Computed values

1. FePt2Ga (I4/mmm), (100) surface, d_slab = 5.8 Å: GGA-PBEsol total magnetic moment per atom 0.81 μB per atom
2. Ti6MnP2 (P-62m), (10-10) surface, d_slab = 5.9 Å: HSE total magnetic moment per atom 0.49 μB per atom
3. orthorhombic MnCoGe, (010) surface, d_slab = 3.7 Å: DFT-LDA total magnetic moment per atom 1.69 μB per atom
4. CoAs2O6 (P-31m): LDA+U (remark: not the ground state) total magnetic moment per atom 0.33 μB per atom
5. Fe3GaAl (R-3m): r²SCAN total magnetic moment per atom 1.28 μB per atom
6. Fe3Co2Ni7 (C2), (001) surface, 12.1 Å film: r²SCAN total magnetic moment per atom 1.42 μB per atom
7. FePd2Ni6 (C2/m): rev-vdW-DF2 total magnetic moment per atom 0.81 μB per atom
8. Mn2FeGa (Fm-3m): HSE total magnetic moment per atom 2.29 μB per atom; vs experiment: Mn2FeGa (tetragonal Heusler (D0_22-type), I4/mmm): saturation moment per atom 0.1775 μB (5 K, magnetometry)